Rh2Sb (Pnma): theory against experiment

Volume. Experiment gives 15.89 Å³/atom (diffraction). Calculations give 15.91 Å³/atom with r²SCAN+D3(BJ)-ATM, 16.08 Å³/atom with r2SCAN, 16.4 Å³/atom with PET-OMat-S (machine-learned potential), 15.93 Å³/atom with r²SCAN+rVV10, 16.42 Å³/atom with PBE and 15.74 Å³/atom with PBEsol.

Melting point. Measurements give 1440 °C, or 1713 K (congruent, approximate). Calculations give 1554 K with PET-MAD, by thermodynamic integration, by a universal potential.